| Crystal | Space group | Case | Theory | Result | experiment |
|---|---|---|---|---|---|
| Li3Co5O8 | C2/m, #12 | - | r2SCAN+U | calculated smallest direct band-gap energy Eg,dir 1.38 eV | - |
| BeMoO4 | I-4, #82 | - | HSE06 | calculated smallest direct band-gap energy Eg,dir 5.70 eV | - |
| Ir3Sn | I4/mmm, #139 | - | r²SCAN | calculated band gap 0.00 eV | - |
| KBiCrOsO6 | R3, #146 | - | r2SCAN+U | atomic volume 12.1 Å³/atom | - |
| Li2AgBi | Cmcm, #63 | - | r²SCAN | total magnetic moment per atom 0.00 μB per atom | - |
| Pd6TlBi | P4/mmm, #123 | - | r²SCAN | atomic volume 16.8 Å³/atom | - |
| CsTaF6 | Fm-3m | - | G0W0 from r2SCAN | lowest direct Eg^QP (G0W0 from r2SCAN) 11.85 eV; energy difference between the lowest direct and fundamental quasiparticle gaps (G₀W₀, r²SCAN starting point) 0.00 eV | - |
| CaIn2P2 | P63/mmc, #194 | - | HSEsol | calculated band gap 1.13 eV | - |
| Mo3O(P2O7)2 | Pmmn | - | r2SCAN+U | maximum local magnetic moment 1.69 Bohr magnetons; saturation magnetic polarisation Js 0.00 T; energetic preference for ferromagnetism over the lowest-lying alternative ordering -17 meV per magnetic atom | - |
| Cs2GaH3 | Cmcm, #63 | - | HSEsol | total magnetic moment per atom 0.00 μB per atom | - |
| MgP2O6 | C2/c, #15 | - | PBE0 | calculated band gap 8.51 eV | - |
| LiNiO2 | P2/c, #13 | - | r²SCAN | calculated smallest direct band-gap energy Eg,dir 0.70 eV | LiNiO2 (R-3m): band gap 0.4 eV (powder) |
| PdHfSe2 | P-3m1, #164 | - | r2SCAN+rVV10 | atomic volume 19.4 Å³/atom | - |
| Sc2PtSn | Pmn21 | - | r²SCAN | total magnetic moment per atom 0.00 μB per atom | - |
| Rb2MoSe4 | Pnma, #62 | - | HSEsol | total magnetic moment per atom 0.00 μB per atom | - |
| Li3AuS2 | P42/mcm | gap: HSE06, wavelength: 1550, thickness: 500 | r2SCAN with independent particles and HSE06's gap, at long wavelengths | index of refraction n(λ → ∞) at the independent-particle level 2.25; IPA birefringence Δn(0) in the static limit 0.001 | - |
| RaMnO3 | P63/mmc, #194 | - | r2SCAN+U | total magnetic moment per atom 0.00 μB per atom | - |
| CuGaI4 | I-42m | - | r2SCAN+rVV10 | total magnetic moment per atom 0.00 μB per atom | - |
| AgRhS2 | R-3m | - | r2SCAN+rVV10 | atomic volume 19.1 Å³/atom | - |
| BaBe4O5 | Cmcm, #63 | - | r²SCAN | atomic volume 9.3 Å³/atom | - |
| kesterite Cu2ZnSnSe4 | I-4, #82 | - | HSE06 | atomic volume 23.5 Å³/atom | Cu2ZnSnSe4 (I-42m): volume 22.93 Å³/atom (diffraction) |
| CsCu2IBr2 | Cmcm | - | r2SCAN+rVV10 | atomic volume 29.9 Å³/atom | - |
| Li4AgI5 | I-4, #82 | - | HSEsol | total magnetic moment per atom 0.00 μB per atom | - |
| Mo6Cr2CN | Fm-3m | - | r²SCAN | E_form 0.12 eV per atom | - |